Simulation summary

crystal; symmetry; system; theory; atomic volume [A^3/atom]; lab value
nickel silicide (NiSi2); Pnnm; -; PBEsol; 13; NiSi2 (Fm-3m): volume = 13.17 Å³/atom (diffraction)
InB3N2P2; Pm; -; r2SCAN-L; 15; -
InGa3N2As2; R3m; under an applied pressure of 8 GPa; HSE06; 16; -
InSbSe2; C2/c; -; MACE-MPA-0 (machine-learned potential); 29; -
intermetallic Fe2Ni9Pb; P4/mmm; -; HSE06; 12; -
RbIF; I4/mmm; -; PBEsol; 30; -
famatinite-type In3GaAs4; I-42m; -; r²SCAN; 27; -
intermetallic FeCo4Ni; P6/mmm; -; PET-OMat-S (machine-learned potential); 11; -